First-principles data

| compound | symmetry | system | functional | remark | result | observed |
|---|---|---|---|---|---|---|
| (100)-oriented SnSi2Ge3 surface | I-4m2, No. 119 | 6.1 Å film, hydrogen-capped | PBE | - | surface energy relative to the bulk and H2 molecules 0.266 J/m² | - |
| Fe2P | P4/nmm, No. 129 | - | TPSS | - | density of states within about 0.4 eV of the Fermi level 0.832 states/eV per atom; spin polarisation near the Fermi level -57.34 %; largest spin moment on one atom 1.739 μB | Fe2P (P-62m): ordered moment 2.2 μB (for Fe, the largest, at the site with five P neighbours, by neutron diffraction) |
| (11-20)-oriented ordered In0.5Al0.5As surface | P3m1, No. 156 | 4.1 Å film | MS2 | - | electron affinity 3.62 eV | - |
| TiV2MoO10 | P4 | - | HSEsol | - | theoretical widest gap near the Fermi level 2.472 eV; theoretical gap between filled and empty levels 2.472 eV | - |
| Zr2Zn | - | (100) film, about 8 Å thick, with Cu for the outermost Zn | PBE | - | work function 3.57 eV | - |
| GeBi2Te4 | R3m, No. 160 | - | rev-vdW-DF2 | doubtful: the gap is so narrow that the bands may be inverted | mean electron effective mass 0.12 electron masses | - |
| antiperovskite Ca3NBi | Pm-3m, No. 221 | - | r²SCAN+rVV10 | - | mean electron effective mass 0.18 electron masses | - |
| ScInO3 | R-3 | neutral In-on-Sc antisite, 40-atom cell, from the pure elements | PBEsol | - | formation energy 4.99 eV | - |
| tetragonal YC2 | - | point defect Ca_Y, 1 in 8 | LDA | doubtful: it includes the strain energy of another functional's geometry | substitution energy 0.99 eV | - |
| (11-20)-oriented BeZn3S3Se surface | R3m, No. 160 | 5.6 Å film | PBEsol | - | electron affinity 3.86 eV | - |
| GeBiSbTe4 | R3m | sheet, 2 layers | optB88-vdW | doubtful | work function 4.47 eV | - |
| (110)-oriented chalcopyrite CdSiAs2 surface | I-42d, No. 122 | 4.2 Å film | r²SCAN | doubtful: it includes the strain energy of another functional's geometry | surface energy 0.54 J/m² | - |
| YHO2 | Pmn21, No. 31 | - | MACE-MPA-0 (machine-learned potential) | - | volume 11.8 Å³ per atom | - |
| (111)-oriented Co surface | Fd-3m, No. 227 | 5.6 Å film | PBE | - | work function 4.96 eV | Co (hcp, P63/mmc): work function 5 eV |
| Zn4S3O | P3m1 | - | PBE | - | formation energy -0.90 eV per atom | - |
| (11-20)-oriented ordered GaP0.4As0.4Sb0.2 surface | R3m, No. 160 | 4.1 Å film | PBE | - | electron affinity 3.74 eV | - |
| orthorhombic perovskite BaTiO3 | - | point defect H_i⁰, 30-atom cell, from the pure elements | PBE | doubtful: it includes the strain energy of another functional's geometry | formation energy 1.18 eV | - |
| ordered Mg0.75Cd0.25S | C2/m, No. 12 | - | HSE06@PBE | - | theoretical band gap 2.83 eV | - |
| tetragonal BaSnF4 | - | - | PBE+D3(BJ) | - | theoretical band gap 3.54 eV | - |
| ordered Hf0.5Zr0.5Si0.5Ge0.5O4 | P2, No. 3 | - | SevenNet-0 (machine-learned potential) | - | volume 12.3 Å³ per atom | - |
| Bi2Sb2SeTe5 | Pm | sheet, 2 layers | r²SCAN+D3(BJ) | - | mean distance to the nearest neighbour 2.943 Å; height between the outermost atoms 17.85 Å; mean spacing of the layers 10.32 Å | - |
| (10-10)-oriented MoN surface | P63/mmc, No. 194 | 9.8 Å film | PBEsol | - | density of states within about 0.2 eV of the Fermi level 0.484 states/eV per atom | - |
| 1T-HfS2 | P-3m1, No. 164 | - | PBE+D3(BJ) | - | volume 21.6 Å³ per atom | - |
| monoclinic MoTe2 | - | point defect V_Te⁰ (site 1 of 4), 24-atom cell | PBE+D3(BJ) | - | density of states within about 0.4 eV of the Fermi level 0.447 states/eV per atom | - |
| (111)-oriented L12 Ag3Au surface | - | 9.4 Å film | PBEsol | - | surface energy 0.98 J/m² | - |
| TeSe5 | P1 | neutral Se vacancy (site 1 of 5), 30-atom cell, Te-rich | PBE | - | formation energy 1.17 eV | - |
| ordered Hf0.5Ti0.5Ge0.5Si1.5 | - | (100) film, about 9 Å thick (on the ordered crystal's own axes) | PBEsol | - | density of states within about 0.2 eV of the Fermi level 0.462 states/eV per atom | - |
| (001)-oriented rutile SnO2 surface | P42/mnm, No. 136 | 8.1 Å film | PBE+D3(BJ) | doubtful: it includes the strain energy of another functional's geometry | surface energy 2.15 J/m² | - |
| Li | - | (110) film, about 11 Å thick, with Cd for the outermost Li | PBE | - | work function 3.84 eV | - |
| γ-Ge3N4 | Fd-3m | V substituting for Ge (4-fold site), 1 in 12 | r²SCAN | doubtful: it includes the strain energy of another functional's geometry | substitution energy -1.02 eV | - |
| KI | Fm-3m | (001) surface, 7.0 Å film | LDA | doubtful: it includes the strain energy of another functional's geometry | surface energy 0.14 J/m² | surface energy 0.139 J/m² ((001) face, extrapolated to 0 K, cleavage or contact angle) |
| (100)-oriented Al3P2As surface | I-4m2, No. 119 | 9.9 Å film | HSE06@PBE | - | ionization potential 5.97 eV | - |